Formula & Space group & Case & Theory & Remark & Result & expt. \\
\hline
C$_6$H$_{22}$Br$_4$N$_2$Sn & P$\bar{1}$, triclinic & - & r²SCAN & - & average ε$_∞$ 2.809; direction-averaged n(0) 1.676 & - \\
Mg2BeCd3Se6 & P3m1 & - & GGA-PBEsol & doubtful & average ε$_∞$ 6.443; direction-averaged n(0) 2.538 & - \\
TiSiC2 & P63mc & - & GGA-PBEsol & doubtful & average ε$_∞$ 13.06; direction-averaged n(0) 3.615 & - \\
CdHgZn$_2$S$_4$ & Pm, monoclinic & - & GGA-PBEsol & doubtful & average ε$_∞$ 7.319; direction-averaged n(0) 2.705 & - \\
4H-germanium carbide & P6$_3$mc, hexagonal & ε = -4.5% along [0001], all other strain components zero & DFT-LDA & - & average ε$_∞$ 7.771; direction-averaged n(0) 2.788; birefringence Δn (n$_e$ − n$_o$) -0.059 & - \\
BaSrAgAs & F-43m & - & GGA-PBEsol & doubtful & average ε$_∞$ 33.72; direction-averaged n(0) 5.806 & - \\
Na2BePbP2 & P3m1 & - & N12 & doubtful & average ε$_∞$ 10.44; direction-averaged n(0) 3.231 & - \\
half-Heusler HfPtPb & - & - & GGA-PBEsol & doubtful & average ε$_∞$ 19.74; direction-averaged n(0) 4.443 & - \\
AgAuPbO2 & C2/c & - & GGA-PBEsol & doubtful & average ε$_∞$ 9.012; direction-averaged n(0) 3.002 & - \\
CaZn$_2$O$_3$ & P3m1, trigonal & at a pressure of 3 GPa & GGA-PBEsol & doubtful & average ε$_∞$ 4.542; direction-averaged n(0) 2.131 & - \\
GaP (gallium phosphide) & R$\bar{3}$m, rhombohedral & applied [11$\bar{2}$0]–[1$\bar{1}$00] shear of +3% & GGA-PBEsol & doubtful & average ε$_∞$ 12.66; direction-averaged n(0) 3.558 & unstrained GaP (F-43m): electronic permittivity 9.1 (optical dielectric constant), refractive index 3.3495 (at 600 nm, minimum deviation in a prism) \\
C4H12I4N2 & P-1 & - & AK13 & - & average ε$_∞$ 3.634; direction-averaged n(0) 1.906 & - \\
HgGa$_2$O$_2$Se$_2$ & P1, triclinic & - & GGA-PBEsol & doubtful & average ε$_∞$ 7.793; direction-averaged n(0) 2.792 & - \\
Na$_5$NpO$_6$ & C2/m, monoclinic & ε$_{biax}$ = +1.5% in the (100) plane & SOGGA11 & - & average ε$_∞$ 2.991; direction-averaged n(0) 1.729 & - \\
Li$_2$CaGeSe$_4$ & I$\bar{4}$2m, tetragonal & - & GGA-PBEsol & doubtful & average ε$_∞$ 6.644; direction-averaged n(0) 2.578 & - \\
CaC$_2$ (calcium carbide) & P$\bar{1}$, triclinic & initial space group P$\bar{1}$, form 1 & GGA-PBEsol & - & average ε$_∞$ 4.179; direction-averaged n(0) 2.044 & CaC2 (I4/mmm): refractive index 1.75 \\
SiO$_2$ (silica) & Ia$\bar{3}$d, cubic & ε$_{biax}$ = -0.75% in the (111) plane & GGA-PBEsol & - & average ε$_∞$ 2.058; direction-averaged n(0) 1.435; birefringence Δn (n$_e$ − n$_o$) 0.005 & unstrained SiO2 (amorphous): electronic permittivity 2.25; unstrained SiO2 (quartz, P3121): refractive index 1.543 (single crystal, at 755 nm), size of the birefringence 0.009 (approximate value) \\
NaCl-type lithium bromide & - & - & GGA-PBEsol & - & average ε$_∞$ 3.573; direction-averaged n(0) 1.890; birefringence Δn (n$_e$ − n$_o$) 0.000 & electronic permittivity 3.16, refractive index 1.784 (at 589.3 nm) \\
Fr$_3$CuAg$_2$As$_2$ & C2/m, monoclinic & - & GGA-PBEsol & doubtful & average ε$_∞$ 7.931; direction-averaged n(0) 2.816 & - \\
Zn$_4$SSe$_2$Te & Pmm2, orthorhombic & at a pressure of 4 GPa & GGA-PBEsol & doubtful: the k-mesh, or the interpolation on it, may be too coarse & average ε$_∞$ 7.567 & - \\
CdZn$_2$Te$_3$ & P3m1, trigonal & - & GGA-PBEsol & doubtful & average ε$_∞$ 9.582; direction-averaged n(0) 3.095 & - \\
alpha-lithium nitride & - & +2% biaxial strain in (0001), no Poisson relaxation & r²SCAN & - & average ε$_∞$ 5.128; direction-averaged n(0) 2.265 & unstrained Li3N (P6/mmm): refractive index 2.12 (at 589 nm) \\
Cs$_3$NaAu$_2$Sb$_2$ & Pm, monoclinic & - & GGA-PBEsol & doubtful & average ε$_∞$ 8.565; direction-averaged n(0) 2.927 & - \\
Mg$_2$CdZnO$_4$ & P3m1, trigonal & - & r²SCAN+D4 & doubtful & average ε$_∞$ 3.765; direction-averaged n(0) 1.940 & - \\